First-principles data

Al$_{21}$Ga$_{9}$In$_{6}$N$_{36}$:C by HSE06 with charge correction, and PBE+U band edges corrected to HSE06 => trap energy measured from the top of the valence band 1.280 eV
BaHI [No. 129] by r²SCAN => V/N 29.3 Å3/atom; vs experimental value: volume = 28.73 Å³/atom (diffraction)
Pt3Ag/Ir(111) at +2% strain, 180 °C by VASP (RPBE) => center of the d band -2.21 eV, lowest second-layer exchange energy 0.88 eV, stretching frequency ν(C–O) for top-site CO 2060 cm-1, fractional surface coverage (θ) of CO 0.24 ML
Al$_{4}$HLi$_{4}$Si$_{4}$ [No. 160] by r²SCAN (remark: the magnetic order is undecided) => maximum on-site magnetic moment 0.20 Bohr magnetons, magnetization 0.04 T, unsigned degree of spin polarisation at E$_{F}$ 7 %
H2O on a Ge–Si dimer of Si(100) by PySCF (PBE-D3) => intact-molecule binding energy E$_{b}$ 0.415 eV, activation energy for hydrogen transfer 0.321 eV, binding energy for dissociative adsorption 1.81 eV, stabilization of the dissociated state relative to the intact adsorbate 1.39 eV
cubic Ho3SnC [#221] by GGA-PBEsol (remark: 4f moments left out) => net magnetization 0.00 Bohr magnetons per atom
Be-doped (10^16.87 cm⁻³) GaAs alloyed with 5% GaP and grown at 720 °C with an anion share of 0.4 by our DFT code (r2SCAN) => log₁₀ of the valence-band hole concentration in cm⁻³ 16.85
MoPTc [No. 62] by r²SCAN => density ρ 9.01 g/cm3, formation energy with respect to competing phases 33 meV/atom, cohesive energy 5.54 eV per atom, DOS at the Fermi level 0.60 per eV per atom